{"compound": "IrCo3", "space_group": "Cmmm", "system": "+3% biaxial strain in the (001) plane", "method": "DFT (PBEsol)", "magnetization M [μB/atom]": 1.30}
{"compound": "tetragonal K2ClBr", "space_group": "P4/mmm", "system": "at 4.5 GPa", "method": "PBE+D3", "remark": "without LO-TO splitting", "maximum zone-center phonon frequency (no LO-TO splitting) [cm⁻¹]": 193}
{"compound": "rhombohedral ScIn2GaO6", "space_group": "R3", "system": "+1% uniaxial strain along [1-100]", "method": "DFT (PBEsol)", "conduction-band effective mass [m0]": 0.28}
{"compound": "orthorhombic GaBO2S", "space_group": "Ima2", "method": "PBE+D3(BJ)", "conduction-band effective mass [m0]": 0.37}
{"compound": "zinc-blende GaAs", "space_group": "F-43m", "method": "HSE06@PBE", "calculated direct band gap [eV]": 1.249, "expt.": "band gap 1.42 eV (300 K)"}
{"compound": "trigonal SiGe", "space_group": "P3m1", "method": "r2SCAN meta-GGA", "mean atomic volume [Å³ per atom]": 21.4}
{"compound": "monoclinic Al4PAs2Sb", "space_group": "Cm", "method": "PET-OMAD-S (machine-learned potential)", "remark": "without LO-TO splitting", "maximum zone-center phonon frequency (no LO-TO splitting) [cm⁻¹]": 402}
{"compound": "HfZr2N3", "space_group": "P-3m1", "system": "-1% biaxial strain in the (0001) plane", "method": "SevenNet-0 (machine-learned potential)", "mean atomic volume [Å³ per atom]": 12.0}
{"compound": "CdHgS2", "space_group": "P3m1", "system": "-1% uniaxial strain along [11-20]", "method": "DFT-LDA", "mean atomic volume [Å³ per atom]": 24.3}
{"compound": "tetragonal CdFeO2", "space_group": "P4/mmm", "method": "PET-OMat-S (machine-learned potential)", "remark": "without LO-TO splitting", "maximum zone-center phonon frequency (no LO-TO splitting) [cm⁻¹]": 447}
{"compound": "2H-ZnSe", "method": "PW91", "calculated direct band gap [eV]": 1.440, "expt.": "band gap 2.8 eV (wurtzite)"}
{"compound": "cubic Co3S4", "space_group": "Fd-3m", "system": "+1.5% biaxial strain in the (110) plane, other dimensions held", "method": "DFT (PBEsol)", "DOS within ~0.4 eV of EF [states/eV per atom]": 0.714}
{"compound": "monoclinic Ga5AlP3As3", "space_group": "Cm", "system": "+2% uniaxial strain along [100]", "method": "PET-OMat-S (machine-learned potential)", "mean atomic volume [Å³ per atom]": 22.5}
{"compound": "rhombohedral Sr3Bi2O8", "space_group": "R-3m", "system": "on the lattice of Sr3V2O8", "method": "r2SCAN meta-GGA", "calculated direct band gap [eV]": 1.833}
{"compound": "trigonal W2SSe3", "space_group": "P-3m1", "method": "DFT (PBE)", "remark": "doubtful: it includes the strain energy of another functional's geometry", "formation energy from the elements [eV/atom]": -0.60}
{"compound": "zinc-blende GaP", "space_group": "F-43m", "system": "-3% biaxial strain in the (001) plane", "method": "DFT (PBE)", "remark": "without LO-TO splitting", "maximum zone-center phonon frequency (no LO-TO splitting) [cm⁻¹]": 360, "expt.": "unstrained GaP (F-43m): highest zone-centre phonon 366 cm⁻¹ (300 K, infrared reflectivity)"}
{"compound": "L12-ordered Fe3Au", "method": "r2SCAN meta-GGA", "c44 [GPa]": 1.22, "max. atomic spin moment ms [μB]": 3.046, "Poisson's ratio (Hill)": 0.494, "polycrystalline P-wave velocity [km/s]": 3.760, "polycrystalline transverse sound velocity [km/s]": 0.408, "θD from elastic constants [K]": 58.29}
{"compound": "orthorhombic Mg2ZnO3", "space_group": "Pmmm", "system": "at 3 GPa", "method": "MACE-MPA-0 (machine-learned potential)", "mean atomic volume [Å³ per atom]": 9.7}
{"compound": "tetragonal Li2Mg3As2Te", "space_group": "P4/mmm", "method": "DFT (PBE)", "DOS within ~0.2 eV of EF [states/eV per atom]": 0.260}
{"compound": "trigonal Mn4Sn2CN", "space_group": "P-3m1", "method": "PET-OMat-S (machine-learned potential)", "mean atomic volume [Å³ per atom]": 12.6}
{"compound": "monoclinic SnSSe", "space_group": "Cm", "system": "-2% uniaxial strain along [010]", "method": "r2SCAN+rVV10", "calculated direct band gap [eV]": 1.018}
{"compound": "HfWN2", "space_group": "P-3m1", "method": "DFT-LDA", "calculated band-gap energy [eV]": 0.00}
{"compound": "orthorhombic Ge3Si7", "space_group": "Imm2", "method": "PET-OMAD-S (machine-learned potential)", "bulk elastic modulus [GPa]": 81}
{"compound": "HgBr2", "space_group": "P42/nmc", "system": "-1% biaxial strain in the (001) plane", "method": "DFT-LDA", "wavenumber of the lowest-lying optical phonon at the Brillouin zone centre (negative if imaginary) [cm⁻¹]": 12.34}